Computed values

When AlN4Ti4 (space group I4/m, #87) is calculated with PET-OMat-S (machine-learned potential) (remark: without LO-TO splitting), the ω_max(Γ) is 617 1/cm.
We ran SevenNet-0 (machine-learned potential) on Mg3S4SeSn2 (space group R3m, #160) (remark: without LO-TO splitting) and found that its ω_max(Γ) is 334 1/cm.
When CsMg4PAs2 (space group P4/mmm) is calculated with MACE-MPA-0 (machine-learned potential) (remark: without LO-TO splitting), the ω_max(Γ) is 278 1/cm.
We ran DFT (PBEsol) on Ga2Mn2Yb (space group I4/mmm, #139) (remark: not the ground state; without LO-TO splitting) and found that its ω_max(Γ) is 259 1/cm.
When Al4AsGa2Sb5 (space group Pmm2, #25) is calculated with MACE-MPA-0 (machine-learned potential) (remark: without LO-TO splitting), the ω_max(Γ) is 295 1/cm.
When Co7Cu (space group Fm-3m, #225) is calculated with SevenNet-0 (machine-learned potential) (remark: without LO-TO splitting), the ω_max(Γ) is 249 1/cm.
We ran PET-MAD-S 1.6 (machine-learned potential) on HfZrB2 (space group P4/mmm) (on the lattice of HfZrC2) (remark: without LO-TO splitting) and found that its ω_max(Γ) is 553 1/cm.
We ran rVV10 on Mo3Te8V (space group Pmm2, #25) (remark: without LO-TO splitting) and found that its ω_max(Γ) is 270 1/cm.
When MgPd5Zn2 (space group I4/mmm, #139) is calculated with DFT (PBEsol) (remark: without LO-TO splitting), the ω_max(Γ) is 267 1/cm.
When GeMgO6Te (space group P312, #149) is calculated with SevenNet-l3i5 (machine-learned potential) (remark: without LO-TO splitting), the ω_max(Γ) is 669 1/cm.
When ordered SnTe0.25S1.75 (space group P3m1, #156) (+1.5% (0001) biaxial strain) is calculated with rVV10 (remark: without LO-TO splitting), the ω_max(Γ) is 286 1/cm.
We ran rVV10 on C21H12OTe2 (space group P2/c, #13) (remark: doubtful: the cells may differ in a second way, such as a distortion that only some of them made, so their differences needn't come from the stated change; without LO-TO splitting) and found that its ω_max(Γ) is 3114 1/cm.
When YPd5Se (space group P4/mmm) is calculated with MACE-MPA-0 (machine-learned potential) (remark: without LO-TO splitting), the ω_max(Γ) is 166 1/cm.
When rock-salt RbF (space group Fm-3m) (+2% uniaxial strain along [001]) is calculated with DFT (PBEsol) (remark: without LO-TO splitting), the ω_max(Γ) is 155 1/cm. In experiments on unstrained RbF (Fm-3m), the highest zone-centre phonon is 156 cm⁻¹ (far-infrared reflection).
When Al7N2P2Sb3 (space group R3m) is calculated with PET-OMat-S (machine-learned potential) (remark: without LO-TO splitting), the ω_max(Γ) is 677 1/cm.
We ran SevenNet-l3i5 (machine-learned potential) on Au2InPd (space group I4/mmm, #139) (remark: without LO-TO splitting) and found that its ω_max(Γ) is 125 1/cm.
We ran SevenNet-l3i5 (machine-learned potential) on ordered Ca3Sn0.5Si0.5O (space group P4/mmm, #123) (remark: without LO-TO splitting) and found that its ω_max(Γ) is 306 1/cm.
When AsMgPSn (space group I2_12_12_1, #24) is calculated with PET-OMat-S (machine-learned potential) (remark: without LO-TO splitting), the ω_max(Γ) is 322 1/cm.
When BInN2 (space group R3m, #160) is calculated with DFT (PBEsol) (remark: without LO-TO splitting), the ω_max(Γ) is 1152 1/cm.
When ordered PbZnS1.5Se0.5 (space group R3m, #160) is calculated with MACE-MPA-0+D3(BJ) (machine-learned potential) (remark: without LO-TO splitting), the ω_max(Γ) is 279 1/cm.
We ran PET-OMat-S (machine-learned potential) on FeH6LiNa2 (space group Fm-3m, #225) (remark: without LO-TO splitting) and found that its ω_max(Γ) is 1797 1/cm.
We ran DFT-LDA on CdCoSe2 (space group P-4m2, #115) (remark: not the ground state; without LO-TO splitting) and found that its ω_max(Γ) is 215 1/cm.
We ran EAM (force field) on MoFe5 (space group P-62m) (remark: without LO-TO splitting) and found that its ω_max(Γ) is 253 1/cm.
When Ge4Ru3W (space group R3, #146) is calculated with PET-OMat-S (machine-learned potential) (remark: without LO-TO splitting), the ω_max(Γ) is 292 1/cm.